[GGA-PBEsol] (001) CuBa2O3 surface (Immm), 19.4 Å film: WF = 1.55 eV
[rSCAN] BeCo (Pm-3m): theoretical bandgap = 0.00 eV
[HSE] (110) thortveitite-type Sc2Si2O7 surface, 15.2 Å film: EA = 2.25 eV
[GGA-PBEsol] AlInScN3 (P3m1), Va_Al^{0}, 24-atom cell (remark: doubtful: the moment doesn't fit the electron count, so bands are partly filled on this k-mesh): theoretical maximum gap around the Fermi energy = 1.500 eV, theoretical ε(lowest unoccupied) − ε(highest occupied) = 0.000 eV
[DFT-LDA] Sn3ZrSe8 (P-3m1), nanosheet, 1 layer: EA = 6.00 eV
[optB88-vdW] ordered Sn0.5Ge0.5 (R-3m), Ta_Sn, 1 in 14 (remark: doubtful): density of states within about 0.4 eV of the Fermi energy = 0.219 states/eV per atom
[GGA-PBE] Al5AuW2 (P4/mmm): density of states within about 0.4 eV of the Fermi energy = 0.289 states/eV per atom
[PBE0@PBE] hafnon (HfSiO4), (110) slab, 7.0 Å film: ionization energy = 9.53 eV
[HSE06@PBE] zinc-blende GaN (F-43m): theoretical bandgap = 3.02 eV; vs observed: band gap 3.28 eV (zinc blende, direct)
[GGA-PBE] rock-salt LuS: length of lattice vector a = 5.384 Å, crystal density = 8.812 g/cm3, average nearest-neighbor distance = 2.692 Å, mean interatomic distance between lutetium and its 6 nearest neighbouring atoms = 2.692 Å; vs observed: a = 5.323 Å (diffraction)
[GGA-PBEsol] (11-20) GdLiSe2 surface (R-3m), 4.1 Å film: average nearest-neighbor distance = 2.553 Å, z_max − z_min of the slab's atomic positions = 2.248 Å, shortest interatomic distance = 2.508 Å
[SevenNet-l3i5 (machine-learned potential)] HfGe2SiO8 (Cmmm), Va_O^{0} (next to 2 Ge and 1 Si), 24-atom cell, from the pure elements: formation energy E_f = 3.54 eV
[HSE] SnS2, neutral S-on-Sn antisite in a sheet, 36-atom cell: theoretical maximum gap around the Fermi energy = 2.112 eV, theoretical ε(lowest unoccupied) − ε(highest occupied) = 2.112 eV
[r²SCAN] Mg3La (Fm-3m), Zr substituting for La, 1 in 8 (remark: doubtful): density of states within about 0.4 eV of the Fermi energy = 0.457 states/eV per atom
[SevenNet-l3i5+D3(BJ) (machine-learned potential)] Sb2Se2Te (R3m), nanosheet, 2 layers: cleaving energy = 0.46 J m-2
[r²SCAN] (11-20) ordered Cd0.5Zn0.5S0.5Se0.5 surface (R3m), 6.0 Å film: EA = 3.83 eV
[PBEsol+U] (11-20) ordered CuIn0.5Al0.5O2 surface (P-3m1), 4.6 Å film: ionization energy = 4.84 eV
[revPBE] (100) ordered Si0.5Ge0.5 surface (Pmma), 15.8 Å film, hydrogen-capped: ionization energy = 4.42 eV
[GGA-PBE] PtRhO4 (Cmmm) (remark: doubtful: it includes the strain energy of another functional's geometry): enthalpy of formation = -0.63 eV per atom
[r²SCAN] Zn2MgS3, film with its surfaces parallel to the (010) planes, about 12 Å thick ({110} on the underlying cubic axes), with Te for the outermost S: EA = 3.01 eV
[HSE] WSeTe (P63mc), sheet, 1 layer: theoretical min. direct gap = 2.021 eV
[PET-OMAD-S (machine-learned potential)] BiSbSeTe2 (Cm): enthalpy of formation = -0.23 eV per atom
[r²SCAN] Al4CuNi (P3m1), Hg_Al (next to 3 Ni), 1 in 16: density of states within about 0.4 eV of the Fermi energy = 0.351 states/eV per atom
[GGA-PBE] hexagonal alpha-Al2S3, Cl_S (site 2 of 3), 1 in 18: length of lattice vector a = 6.621 Å, c = 17.51 Å, mean dopant–neighbour distance over the 3 closest atoms = 2.656 Å, per-atom volume change ΔV/V_0 = 1.347 %
[PBE+D3(BJ)] WS2 (Pmn2_1): volume = 17.8 Å3/atom; vs observed: WS2 (R3m): volume 17.74 Å³/atom (diffraction)
[GGA-PBEsol] ordered In0.5Al0.5P0.75As0.25 (P1), under +0.5% of biaxial strain in the (001) plane (on the ordered crystal's own axes): theoretical maximum gap around the Fermi energy = 1.391 eV, theoretical ε(lowest unoccupied) − ε(highest occupied) = 1.391 eV
[DFT-LDA] (100) ordered In0.5Ga0.5As0.5Sb0.5 surface (Pmm2), 10.9 Å film: EA = 4.34 eV
[GFN1-xTB (tight binding)] ordered InP0.5As0.5 (Pmn2_1): volume = 27.2 Å3/atom
[GGA-PBE] Ti3NbC4 (R-3m), N_C (next to 6 Ti), 1 in 16: density of states within about 0.4 eV of the Fermi energy = 0.266 states/eV per atom
[GGA-PBEsol] Janus SnSSe (P3m1), P substituting for Se, under +0.75% of biaxial strain in the (0001) plane, 11.1% P (remark: doubtful): total magnetic moment per cell = 0.468 μ_B, largest local spin magnetic moment μ_spin = 0.084 μ_B
[GGA-PBEsol] CdZnIn4O8 (F-43m), N substituting for O (next to 1 Cd and 3 In), 6.25% N: length of lattice vector a = 9.088 Å, mean dopant–neighbour distance over the 4 closest atoms = 2.161 Å, per-atom volume change ΔV/V_0 = 0.329 %
[rev-vdW-DF2] (100) MnP-type PtGe surface (Pnma), 11.5 Å film (remark: doubtful: it includes the strain energy of another functional's geometry): surface energy per unit area = 1.47 J m-2